{"compound": "MoGaO2", "space_group": "R-3m", "method": "GGA-PBEsol", "V/N [Å^3/atom]": 11.3}
{"compound": "nickel monoaluminide (NiAl)", "space_group": "R-3m", "method": "PET-OMat-S (machine-learned potential)", "V/N [Å^3/atom]": 12.6, "measured": "NiAl (Pm-3m): volume = 11.96 Å³/atom (diffraction)"}
{"compound": "Cd4SSe2Te", "space_group": "P-4m2", "system": "-0.5% uniaxial strain along [001]", "method": "Stillinger-Weber (force field)", "V/N [Å^3/atom]": 28.3}
{"compound": "Gd3SbO3", "space_group": "C2/m", "system": "at 5 GPa", "method": "GGA-PBEsol", "remark": "not the ground state", "V/N [Å^3/atom]": 17.9, "measured": "Gd3SbO3 (C2/m) at ambient pressure: volume = 19.30 Å³/atom (293 K, diffraction)"}